DFT results

We ran r²SCAN+D4 on Bi2Nb2O9Sr [Cmc2_1] (remark: without LO-TO splitting) and found that its highest zone-center phonon is 891 cm⁻¹.

When zircon-type GdO4V is calculated with AM05, the theoretical band gap is 3.0 eV.

We ran r²SCAN+D4 on rutile F2Mg and found that its theoretical band gap is 8.1 eV. As measured, it has an optical gap of 11.8 eV (single crystal, approximate one-photon absorption edge).

We ran r²SCANh on M'-YTaO4 [P2/c] (on the r2SCAN structure) and found that its theoretical band gap is 5.5 eV. Experiment gives it an optical gap of 5.1 eV (at an unstated temperature, from absorption and luminescence, on a powder).